Simulation summary

Ca2STe in P4/mmm | DD-PBE0 | calculated smallest direct gap: 2.823 eV
rhombohedral Al1 O6 Sb2 Sc1 in R3m, no. 160, +2.25% shear, axes [1-100] and [0001] | DFT-PBEsol | energy relative to the unstrained cell: 0.490 meV/atom | shear stress: 0.550 GPa
tetragonal Al2 As2 In1 P1 in I-4m2, no. 119, uniaxial strain ∥ [110]: -1% | DFT-HSE06 | calculated smallest direct gap: 2.037 eV
tetragonal Ir1 Si2 in I4/mcm, no. 140 | DFT-PBEsol | volume: 14.2 Å³ per atom
tetragonal Fr1 Nb1 S4 Tl2 in I-42m, no. 121, uniaxial strain ∥ [110]: -1.6% | r²SCAN+D3(BJ)-ATM | calculated smallest direct gap: 2.806 eV
beta-MoSi2, +1.8% shear, axes [1-100] and [0001] | DFT-HSE06 | calculated band gap: 0.53 eV
monoclinic Ga1 In1 Se2 in P21/m, no. 11 | HLE16 | mean electron effective mass: 0.64 electron masses
tetragonal Hg1 K2 Se4 Sn1 in I-42m, no. 121 | DFT-r2SCAN (remark: without LO-TO splitting) | highest zone-center phonon frequency: 238 cm⁻¹
triclinic Al1 Ga1 In2 Se6 in P1, no. 1 | DD-PBE0 | calculated smallest direct gap: 1.892 eV
hexagonal N3 Ta2 V1 in P-62c, no. 190 | DFT-PBEsol | density of states within about 0.4 eV of the Fermi level: 0.250 states/eV per atom | shear modulus (Hill average): 183.5 GPa | Young's modulus (Hill average): 460.8 GPa | elastic constant C11: 535.2 GPa | elastic constant C12: 232.7 GPa | elastic constant C13: 152.5 GPa
tetragonal Al1 In1 P2 in P-4m2, no. 115 | r²SCANh | calculated band gap: 2.25 eV [lab value: Al0.5In0.5P (alloy, F-43m): smallest direct gap 2.69 eV (film, 5 K)]
Sn3CdZn2O6 in P3m1 | DFT-r2SCAN | formation energy: -1.16 eV per atom
orthorhombic Al2 Ga1 N4 Sc1 in Cmmm, no. 65 | DFT-PBEsol (remark: doubtful: two programs disagree under PBEsol) | mean lattice thermal conductivity at 300 K: 15.29 W/(m K) | mean lattice thermal conductivity at 300 K with a single isotope of each element: 15.37 W/(m K)
trigonal Hf2 Se2 Te4 Zr1 in P3m1, no. 156, uniaxial strain ∥ [11-20]: +1.6%, transverse dimensions constant | HSE06+D3(BJ) | calculated band gap: 0.00 eV
orthorhombic Hf1 Pd2 Ti1 W2 in Imm2, no. 44, uniaxial strain ∥ [010]: +1.5% | mBEEF | volume: 16.7 Å³ per atom
tetragonal Cl4 I2 Rb2 Se1 in I4/m, no. 87 | DFT (LDA) (remark: doubtful) | hole mass (harmonic mean over directions): 1.253 m_e
trigonal Cs1 F6 Li1 Ni1 in P312, no. 149, fixed CsLiPdF6 cell | DFT-HSE06 (remark: without LO-TO splitting) | highest zone-center phonon frequency: 657 cm⁻¹
CaSnO2 in Pmmn | SevenNet-0 (machine-learned potential) (remark: without LO-TO splitting) | highest zone-center phonon frequency: 633 cm⁻¹
tetragonal F4 K1 Sc1 in P4/mmm, no. 123, fixed ScAgF4 cell | DFT-PBEsol | static dielectric constant: 12.1
tetragonal Co1 Mo1 Nb2 in P4/mmm, no. 123, uniaxial strain ∥ [001]: +3.6%, transverse dimensions constant | DFT-r2SCAN | net magnetic moment: 0.34 μB per atom
cubic Au1 In1 Li1 Y1 in F-43m, no. 216 | DFT (LDA) (remark: doubtful: the gap is so narrow that the bands may be inverted) | hole mass (harmonic mean over directions): 0.284 m_e
TiNbMo in Imma | DFT-PBEsol (remark: without LO-TO splitting) | highest zone-center phonon frequency: 356 cm⁻¹
tetragonal Cd2 In1 Li1 Te4 in I-42m, no. 121 | DFT-PBEsol | elastic constant C33: 43.99 GPa | elastic constant C44: 16.95 GPa | Poisson's ratio (Hill average): 0.334 | longitudinal speed of sound in a polycrystal: 3.013 km/s | transverse speed of sound in a polycrystal: 1.505 km/s | elastic Debye temperature: 156.3 K
monoclinic Cd1 Hg1 Se1 Te1 in Pm, no. 6, uniaxial strain ∥ [001]: -0.8% | DFT-HSE06 | calculated band gap: 0.50 eV